First-principles data

DFT-PBEsol gives rhombohedral ZrTi4V2N7 (R3m, rhombohedral) (remark: doubtful: it includes the strain energy of another functional's geometry) a heat of formation of -1.92 eV atom⁻¹.
DFT (r2SCAN) gives HfWO5 (Amm2) a heat of formation of -2.79 eV atom⁻¹.
DFT-PBE gives γ′-Fe4C (+2.4% uniaxial strain along [110]) a D_calc of 7.306 g/cc, a mean NN distance of 2.029 Å, a shortest Fe nearest-neighbour distance of 1.875 Å, a longest Fe bond length in the first coordination shell of 2.724 Å and a ⟨ε⊥⟩ of -0.938 %.
HSE06@PBE predicts that cubic Cs2AgYCl6 (Fm-3m, cubic) (+4.5% uniaxial strain along [001], other dimensions held) has a theoretical lowest direct bandgap of 5.765 eV.
Tersoff (force field) predicts that hexagonal silicon dioxide (P6222, hexagonal) (+2.4% biaxial strain in the (10-10) plane) has a V/N of 14.5 Å3/atom. Experimentally, unstrained SiO2 (P6222) has a volume of 13.23 Å³/atom (diffraction).
DFT (LDA) predicts that tetragonal Fe2Co3Ag3 (P4mm, tetragonal) (-0.75% uniaxial strain along [001]) has a N(E) within ~0.2 eV of EF of 0.790 states/eV per atom, a largest on-site spin moment of 2.739 μB, a strain energy Es of 0.190 meV per atom and a uniaxial tensile stress (negative in compression) of -0.579 GPa.
PET-MAD-S 1.6 (machine-learned potential) gives Pb2Pd3As (R-3m) (remark: without LO-TO splitting) a highest Γ-point phonon frequency of 185 cm⁻¹.
DFT-PBE gives Cd5HgS3Se3 (Cm) a hole eff. mass (directional harmonic avg.) of 0.157 m_0.
PET-OMAD-S (machine-learned potential) predicts that tetragonal ordered Cs0.5K0.5PbI3 (P4/mmm, tetragonal) has a minimum optical phonon frequency ω_min at the Γ point (imaginary modes negative) of -47.62 cm⁻¹.
DFT (r2SCAN) predicts that monoclinic hafnium orthosilicate (C2, monoclinic) (remark: doubtful: it includes the strain energy of another functional's geometry) has a heat of formation of -3.29 eV atom⁻¹. In the lab, HfSiO4 (I41/amd) shows a formation enthalpy of -2050 kJ/mol (powder, 298 K, drop solution calorimetry).
SevenNet-l3i5 (machine-learned potential) gives tetragonal Fe2CoPd (P4/mmm, tetragonal) (remark: doubtful: it relaxed to a cell whose proportions differ from the given one's by over 8%) a heat of formation of -0.11 eV atom⁻¹.
vdW-DF-cx gives orthorhombic Sn2ZnS2Se (Imm2, orthorhombic) a V/N of 27.3 Å3/atom.
GFN1-xTB (tight binding) gives hexagonal B4N3P (P-6m2, hexagonal) (remark: doubtful: it relaxed to a cell whose proportions differ from the given one's by over 8%) a V/N of 10.5 Å3/atom.
PET-OMat-S (machine-learned potential) gives FeIr2Ni (P-6m2) a minimum optical phonon frequency ω_min at the Γ point (imaginary modes negative) of 82.81 cm⁻¹.
DFT-PBEsol predicts that tetragonal lanthanum oxychloride (P4/nmm, tetragonal) has a V/N of 18.9 Å3/atom. Measurements on LaOCl (P4/nmm) find a volume of 19.47 Å³/atom (293 K, diffraction).
DFT (LDA) predicts that tetragonal Mn6AgZnN2 (P4/mmm, tetragonal) (+3% uniaxial strain along [110], other dimensions held) has a mean NN distance of 2.030 Å, a shortest Mn nearest-neighbour distance of 1.870 Å and a longest Mn bond length in the first coordination shell of 1.906 Å.
DFT-PBEsol predicts that YScAl2N4 (R-3m) has a minimum optical phonon frequency ω_min at the Γ point (imaginary modes negative) of 110.2 cm⁻¹.
rev-vdW-DF2 gives orthorhombic CrAlO2Cl2 (Pmm2, orthorhombic) a longest Cl bond length in the first coordination shell of 2.314 Å.
MACE-MPA-0 (machine-learned potential) gives orthorhombic K2BiNbO6 (Pmm2, orthorhombic) a heat of formation of -1.91 eV atom⁻¹.
DFT-PBEsol gives cubic IrCuAl (F-43m, cubic) a N(E) within ~0.2 eV of EF of 0.446 states/eV per atom and a Fermi velocity averaged over the Fermi surface of 4.967 10⁵ m/s.
GLLB-SC predicts that rutile titania (P42/mnm, tetragonal) has a theoretical lowest direct bandgap of 3.730 eV. Measurements on it find a smallest direct gap of 3.2 eV (rutile).
DFT-PBEsol predicts that rhombohedral CuZr (R-3m, rhombohedral) has a D_calc of 7.388 g/cc, a mean NN distance of 2.810 Å, a cell parameter a of 3.019 Å, a c of 13.22 Å and a shortest interatomic distance involving Cu of 2.810 Å. When CuZr (amorphous, metallic glass) is measured, the density is 7.33 g/cm³.
PET-OMAD-S+D3(BJ) (machine-learned potential) predicts that trigonal ordered Cd0.75Hg0.25Te (P3m1, trigonal) has a V/N of 33.1 Å3/atom.
DFT-PBE gives monoclinic GeSi2 (C2/m, monoclinic) (-4.5% biaxial strain in the (001) plane) a theoretical band gap of 0.00 eV.